Simulation summary

SnGeS4 (space group I-4, tetragonal), +4.5% biaxial strain in the (100) plane, other dimensions held by DFT (r2SCAN) (remark: without LO-TO splitting) => top optical phonon 378 cm⁻¹
K3F2Br (space group Immm, orthorhombic) by r2SCAN+rVV10 => calculated band gap 5.29 eV
lead magnesium sulfide Pb4MgS5 (space group R-3m, rhombohedral) by PET-MAD-S 1.6 (machine-learned potential) => bulk modulus 59 GPa
2H delafossite silver aluminium oxide, +1.5% uniaxial strain along [1-100] by DFT (r2SCAN) => mean transverse strain -0.262 %
Au2CuAg2Sn intermetallic (space group R3m, rhombohedral) by DFT (PBEsol) => volume 19.8 Å³ per atom
BeSe (beryllium selenide) (space group P4/nmm, tetragonal), +1% uniaxial strain along [100], other dimensions held by HISS => calculated band gap 3.91 eV [expt.: unstrained BeSe (F-43m): band gap 4.2 eV]
rock-salt hafnium(III) nitride (space group Fm-3m, cubic), +1.6% uniaxial strain along [111] by DFT (PBEsol) => volume 11.5 Å³ per atom [expt.: unstrained HfN (Fm-3m): volume 11.53 Å³/atom (diffraction)]
NaCuMgSnSe4 (space group I-4, tetragonal) by DFT (r2SCAN) => energy of formation -0.79 eV per atom